* β-GaSe [P63/mmc], sheet, 2 layers: MS2 E_vac − E_VBM 5.70 eV [experimental value: GaSe (P-6m2): ionisation energy = 5.4 eV (ultraviolet photoemission in ultrahigh vacuum)]
* (11-20) GaAlO3 surface [R3c, rhombohedral], slab thickness = 4.9 Å: DFT-PBE (remark: doubtful: it includes the strain energy of another functional's geometry) γ_surf 1.49 J m⁻²